r2SCAN meta-GGA gives Nb4Cr2Ga3C3 (space group C2/c) an atomic volume of 13.6 Å³ per atom.
r2SCAN meta-GGA gives Sc3Zr2In3 (space group Immm) a per-atom electron population of the occupied Sc(3d) states of 1.8, a Sc 3d-band center vs. EF (occupied states) of -1.30 eV, a per-atom electron population of the occupied Zr(4d) states of 3.1, a Zr 4d-band center vs. EF (occupied states) of -1.21 eV, a per-atom electron population of the occupied In(5s) states of 1.2 and an In 5s-band center vs. EF (occupied states) of -5.84 eV.
r²SCAN+rVV10 gives Rb2RuI2Cl4 (space group C2/m) a Ru–Cl nearest-neighbor distance of 2.34 Å, a Ru–I nearest-neighbor distance of 2.70 Å and a Rb–Cl nearest-neighbor distance of 3.46 Å.
r2SCAN meta-GGA gives Li6WO6 (space group R-3) a calculated Eg of 3.88 eV.
HSE06 hybrid DFT gives NaAgZnCl4 (space group Imma) a calculated Eg of 3.85 eV.
r²SCAN+rVV10 shifted to the HSE06 gap gives MgPTe3 (space group R-3) a refractive index at 589 nm (E ⊥ c) of 3.89 and a refractive index for 589 nm light polarised parallel to the c-axis of 3.39.
r2SCAN meta-GGA predicts that Ba2Cu3MgF14 (space group P-1) has an average electron effective mass of 23.00 m_0.
r2SCAN meta-GGA gives MgZnIn (space group F-43m) an atomic volume of 21.6 Å³ per atom.
r2SCAN meta-GGA gives AgCu2GeS4 (space group I-42m) an absolute value of eQV_zz/h at the sulfur nucleus of 20.2 MHz and a max. NQR freq. (S) of 10.1 MHz.
r2SCAN meta-GGA predicts that TiRu4Sn3 (space group I4/mmm) has a mean interband ε″ (800–2500 nm) of 18.
HSE06 hybrid DFT predicts that Ra3SrS4 (space group Cmmm) has a calculated Eg of 3.19 eV.
r2SCAN meta-GGA gives LaScSi (space group I4/mmm) a mean interband ε″ (800–2500 nm) of 20.
r2SCAN meta-GGA predicts that CaInSn (space group P63/mmc) has a density of electronic states at εF of 0.11 per eV per atom.
r2SCAN meta-GGA predicts that Fe5Co3 (space group Cmmm) has a magnetic moment of 2.39 Bohr magnetons per atom.
r2SCAN meta-GGA predicts that alpha-V3S has a lightness (L*) of 83, an a* value of 0.00, a b* of 2 and a C* of 2.
r²SCAN+rVV10 gives C4H4CdCl2N6 (space group C2/c) a per-atom electron population of the occupied H(1s) states of 0.7, a mean energy of the filled hydrogen 1s states measured from the valence band edge of -7.14 eV, a per-atom electron population of the occupied Cl(3p) states of 5.7 and a mean energy of the filled chlorine 3p states measured from the valence band edge of -1.11 eV.
r²SCAN+rVV10 predicts that AgBi2Se3Cl (space group P21/m) has an energy above hull (E_hull) of 0.0 meV atom⁻¹, a cohesive energy of 3.07 eV atom⁻¹, a theoretical density of 7.45 g/cm^3 and a formation enthalpy with spin-orbit coupling of -0.469 eV atom⁻¹.
r2SCAN meta-GGA predicts that SbP4O12 (space group C2/c) has a Sb spin moment magnitude (with SOC) of 0.20 μB.
r²SCAN shifted to the HSE06 gap gives Fr3YbF6 (space group R-3m) a long-wavelength refractive index of 1.42, an electronic dielectric constant of 2.01, an index of refraction at 589 nm of 1.42, a long-wavelength Δn of 0.004, a birefringence (λ = 589 nm) of 0.004 and an Abbe value of 140.
r²SCAN+U+rVV10 predicts that Na2CuMnBr6 (space group P1) has an E_f of -1.18 eV atom⁻¹.
r2SCAN meta-GGA gives Sr2ZnWO6 (space group P21/c) an average electron effective mass of 2.30 m_0.
r²SCAN+rVV10 predicts that C11H10ClNO3 (space group P21) has an average electron effective mass of 8.90 m_0.
r²SCAN+rVV10 gives Sr3P2 (strontium phosphide) (space group Ia-3) a DOS effective mass md* of the conduction band of 0.28 m_0, an electron effective density of states (Nc) at 300 K of 3.7e+18 per cm³, a gap to the next-higher conduction band of 0.36 eV, an effective mass of holes of 16 m_0, a density of states effective mass of holes of 16 m_0 and a valence band effective density of states Nv at 300 K of 1.5e+21 per cm³.
r2SCAN meta-GGA gives Cr3Si-type triniobium aluminide a shear modulus of elasticity of 31.8 GPa, a Young's modulus of 89.8 GPa, a Poisson ratio (ν) of 0.41, a theoretical density of 7.29 g/cm^3, a hydrostatic bulk modulus of 168 GPa and a Ranganathan–Ostoja-Starzewski anisotropy index of 2.5. Experiment gives it a density of 7.272 g/cm³ (X-ray) and a bulk modulus of 177 GPa (powder).